Computed values

Q: What does DD-r²SCANH give for a neutral Se vacancy (next to 1 Cd and 3 Zn) in CdZn4Se2Te3 (Cm) (30-atom cell)?
A: The calculated widest gap near the Fermi level is 2.387 eV and the calculated gap between filled and empty levels is 2.387 eV.

Task: estimate the HSE06 hybrid DFT result for Mg3In2SnO8 (Cm).
Answer: calculated widest gap near the Fermi level 3.080 eV and calculated gap between filled and empty levels 3.080 eV

Q: What does HSE06 hybrid DFT give for P_As (site 3 of 7) in monoclinic In6GaAs7 (Cm) (1-in-21 replacement)?
A: The calculated widest gap near the Fermi level is 0.363 eV and the calculated gap between filled and empty levels is 0.363 eV.

Q: What does HSE06 hybrid DFT give for Te substituting for Se in MgZn2SSe2 (I-4m2) (1 in 10)?
A: The calculated widest gap near the Fermi level is 2.847 eV and the calculated gap between filled and empty levels is 2.847 eV.

Task: estimate the rev-vdW-DF2 result for neutral V_Pb (site 2 of 4) in triclinic Pb7SnSe8 (P-1) (32-atom host supercell) (remark: doubtful).
Answer: calculated widest gap near the Fermi level 0.307 eV

Q: What does HSE06 hybrid DFT give for In substituting for Zn in Zn2CdTe3 (Cmc21) (8.33% In)?
A: The calculated widest gap near the Fermi level is 1.628 eV and the calculated gap between filled and empty levels is 0.000 eV.

Q: What does HSE06 hybrid DFT give for Eu_Rb (next to 8 Rb and 6 Sb) in rhombohedral Rb5CuSb2 (R-3m) (1-in-20 replacement) (remark: doubtful)?
A: The calculated widest gap near the Fermi level is 0.532 eV.

Task: estimate the HSE06 hybrid DFT result for Cu2HgSnS3Se (Cm).
Answer: calculated widest gap near the Fermi level 0.724 eV and calculated gap between filled and empty levels 0.724 eV

Q: What does HSE06 hybrid DFT give for monoclinic La2Ti2SiO9 (C2/m)?
A: The calculated widest gap near the Fermi level is 4.371 eV and the calculated gap between filled and empty levels is 4.371 eV.

Task: estimate the r²SCAN+rVV10 result for triclinic La2Si2O7 (lanthanum disilicate) (P1).
Answer: calculated widest gap near the Fermi level 4.995 eV and calculated gap between filled and empty levels 4.995 eV

Q: What does HSE06 hybrid DFT give for Ag_Mg in rhombohedral MgSc2SnO6 (R3) (1-in-4 replacement)?
A: The calculated widest gap near the Fermi level is 2.704 eV, the calculated gap between filled and empty levels is 1.353 eV, the net spin moment of the cell is 1 μB and the largest spin moment on one atom is 0.519 μB.

Task: estimate the r²SCANh result for a neutral Br interstitial in FeOBr (P2/c) (24-atom cell) (remark: doubtful: the cell, or its vacuum, may be too small for this result).
Answer: calculated widest gap near the Fermi level 0.690 eV, calculated gap between filled and empty levels 0.535 eV and net spin moment of the cell 1 μB

In experiments on undoped NiMoO4 (P2/c), the band gap is 1.7 eV (polycrystal, 295 K, optical reflectance edge).
Q: What does r²SCAN0 give for Co_Ni in wolframite-type nickel molybdate (1-in-4 replacement) (remark: not the ground state)?
A: The calculated widest gap near the Fermi level is 3.723 eV, the calculated gap between filled and empty levels is 3.723 eV, the net spin moment of the cell is 9 μB and the largest spin moment on one atom is 2.695 μB.

When In2O3 (Ia-3) is measured, the band gap is 2.8 eV (indirect).
Task: estimate the evGW0@r²SCAN result for c-indium oxide.
Answer: calculated widest gap near the Fermi level 2.101 eV and calculated gap between filled and empty levels 2.101 eV

Task: estimate the HSEsol result for triclinic Pb7S4Se3 (P1).
Answer: calculated widest gap near the Fermi level 0.600 eV and calculated gap between filled and empty levels 0.600 eV

Q: What does B1WC give for orthorhombic Rb2SnAs2 (Ibam)?
A: The calculated widest gap near the Fermi level is 1.666 eV and the calculated gap between filled and empty levels is 1.666 eV.

Experimentally, MnSb2O6 (P321) has a band gap of 1.78 eV (nanostructure, photoacoustic spectroscopy).
Task: estimate the r²SCANh result for Bi substituting for Sb in MnSb2O6 (P-31m) (25% Bi).
Answer: calculated widest gap near the Fermi level 1.298 eV, calculated gap between filled and empty levels 1.298 eV, net spin moment of the cell 10 μB and largest spin moment on one atom 4.505 μB

In the lab, undoped LaGaO3 (orthorhombic perovskite, Pnma) shows a band gap of 4.4 eV.
Task: estimate the PBE0 result for V substituting for La in rhombohedral LaGaO3 (R-3c) (1 in 6) (remark: doubtful).
Answer: calculated widest gap near the Fermi level 4.035 eV

Q: What does TM give for rhombohedral Y6ScAlN8 (R-3m)?
A: The calculated widest gap near the Fermi level is 0.244 eV and the calculated gap between filled and empty levels is 0.244 eV.

Experimentally, undoped ScCuO2 (3-layer polytype, R-3m) has an optical gap of 3.88 eV (powder, UV-vis absorption spectra).
Q: What does HSE06 hybrid DFT give for Mn_Sc in rhombohedral ScCuO2 (1-in-13 replacement)?
A: The calculated widest gap near the Fermi level is 1.786 eV, the calculated gap between filled and empty levels is 1.553 eV, the net spin moment of the cell is 4 μB and the largest spin moment on one atom is 3.825 μB.

Q: What does HSE06 hybrid DFT give for neutral V_As (site 3 of 3) in monoclinic Ga6PAs5 (C2) (36-atom host supercell)?
A: The calculated widest gap near the Fermi level is 0.695 eV and the calculated gap between filled and empty levels is 0.000 eV.

Task: estimate the DD-r²SCANH result for Hg substituting for Ga (site 2 of 3) in In5Ga3Se5S3 (P3m1) (11.1% Hg).
Answer: calculated widest gap near the Fermi level 0.828 eV, calculated gap between filled and empty levels 0.185 eV and largest spin moment on one atom 0.083 μB

Q: What does MS-B86bl give for neutral Se_Sn in monoclinic ordered Sn0.5Ge0.5Se2 (Pc) (36-atom host supercell)?
A: The calculated widest gap near the Fermi level is 1.361 eV and the calculated gap between filled and empty levels is 1.361 eV.

Q: What does GW (G₀W₀@r²SCAN) give for neutral V_C in monoclinic C2BiO3 (C2/m) (36-atom host supercell)?
A: The calculated widest gap near the Fermi level is 3.687 eV and the calculated gap between filled and empty levels is 3.687 eV.